Computed values

* Co7Mo3Ti3 in R3m, #160, -0.75% biaxial strain in the (11-20) plane: DFT (r2SCAN) volume 12.4 Å³ per atom
* W4N3 in I4/mmm, at 4 GPa: DFT (PBEsol) volume 10.8 Å³ per atom
* MgCdF4 in Cmmm: DFT (PBE) volume 13.6 Å³ per atom
* MgZnGe2O6 in Cm: MACE-MPA-0 (machine-learned potential) volume 11.5 Å³ per atom
* HgPbSSe in R3m, #160: PET-MAD-S 1.6 (machine-learned potential) volume 25.2 Å³ per atom
* Cd2MgSe3 in P3m1, #156: DFT (PBE) volume 28.6 Å³ per atom
* CoFe4NiPt2 in Cm, #8: DFT (PBEsol) volume 12.2 Å³ per atom
* Ge3Ni4Pt3Si in P3m1, #156, +0.8% biaxial strain in the (0001) plane: DFT (r2SCAN) volume 14.2 Å³ per atom
* Sr2MgReO6 in Fm-3m: DFT (PBE) volume 12.7 Å³ per atom; vs observed: Sr2MgReO6 (I4/mmm): volume 12.30 Å³/atom (diffraction)
* ordered Mg0.5Zn0.5O in Pm, #6: PBE+D3 volume 12.2 Å³ per atom
* S2SnZn in Cm, #8: PBE+D3(BJ) volume 21.1 Å³ per atom
* gamma′-AlCu3, -3% biaxial strain in the (001) plane: DFT (r2SCAN) volume 11.7 Å³ per atom